| formula | space group | case | method | V/N [Å³/atom] | experiment |
|---|---|---|---|---|---|
| KRb₂VO₄ | I4̄2m | pressurized to 2.5 GPa | PBEsol | 18.8 | - |
| orthorhombic NbCoMo$_4$ | Cmm2 | +2.4% biaxial strain in the (001) plane | PET-MAD-S 1.6 (machine-learned potential) | 15.6 | - |
| AgCu2Cl4 | I-4 | - | GFN1-xTB (tight binding) | 26.8 | - |
| hexagonal BaTiAs$_2$ | P6$_3$/mmc | +1.2% biaxial strain in the (0001) plane | PBEsol | 23.9 | - |
| tetragonal TiZrSn$_2$P$_2$ | P4mm | - | r2SCAN+D3(BJ)-ATM | 19.7 | - |
| orthorhombic Hf$_3$NbCN$_3$ | Pmmm | - | LDA | 11.1 | - |
| orthorhombic PbCdSn$_2$TeSe$_3$ | Pmmm | - | PBEsol | 26.9 | - |
| orthorhombic TaNb$_3$AsBi$_3$ | Pmm2 | -1.2% uniaxial strain along [010] | MACE-MPA-0 (machine-learned potential) | 21.7 | - |
| trigonal Fe$_2$Ga$_3$ | P$\bar{3}$m1 | - | HSEsol | 14.8 | - |
| orthorhombic Ta$_3$Ga$_2$B$_2$ | Immm | - | GAM | 13.0 | - |
| AgMn2InTe4 | I-42m | -0.75% biaxial strain in the (001) plane | PBEsol | 30.6 | - |
| WMoRh6 | P-6m2 | - | PBEsol | 13.8 | - |
| orthorhombic hafnium diselenide (HfSe$_2$) | Pnma | - | HSE06 | 20.7 | - |
| orthorhombic AlGa$_2$NAs$_2$ | Imm2 | - | GAM | 19.4 | - |
| monoclinic SrTaP$_2$O$_8$ | C2/m | -2% biaxial strain in the (001) plane | PBEsol | 13.3 | - |
| rhombohedral SnSi$_3$Ge$_4$ | R3m | - | GFN1-xTB (tight binding) | 24.2 | - |
| orthorhombic GaAl$_2$PAs$_2$ | Immm | - | PBEsol | 17.6 | - |
| CaScLiS3 | C2/m | - | r2SCAN+rVV10 | 19.2 | - |
| NaCl-type barium telluride | - | -1.5% biaxial strain in the (110) plane | PET-OMat-S (machine-learned potential) | 43.7 | unstrained BaTe (Fm-3m): volume = 42.62 Å³/atom (diffraction) |
| Cd2PbS3 | P63mc | - | PET-OMat-S (machine-learned potential) | 29.2 | - |
| triclinic ZnGaAlSe$_3$Te | P1 | - | PBEsol | 25.2 | - |
| orthorhombic Na$_2$PbI$_4$ | Cmmm | -1.2% biaxial strain in the (001) plane | r2SCAN | 38.5 | - |
| orthorhombic Ru$_3$NiAl$_4$ | Pmmm | - | PBEsol | 12.8 | - |
| orthorhombic IrCuAl$_2$ | Cmme | - | r2SCAN+SOC | 13.3 | - |
| trigonal NbAlN$_2$ | P3m1 | - | MS-PBEl | 12.0 | - |
| Y3ZrTi2N6 | C2/m | - | HISS | 12.0 | - |
| ZrAlC2 | P4/mmm | - | r2SCAN+rVV10 | 11.7 | - |
| Bi₂Cd₂KNa | P4mm | - | r2SCAN | 31.9 | - |
| B2AsN | P-4m2 | - | rev-vdW-DF2 | 9.7 | - |
| trigonal HfZrS$_3$Te | P3m1 | -0.75% biaxial strain in the (0001) plane | r2SCAN+D3(BJ) | 24.2 | - |
| trigonal YScCu$_2$Ga$_2$ | P$\bar{3}$m1 | at 9 GPa | HSEsol | 16.2 | - |
| monoclinic Cd$_4$SSe$_2$Te | Cm | - | SevenNet-0 (machine-learned potential) | 30.4 | - |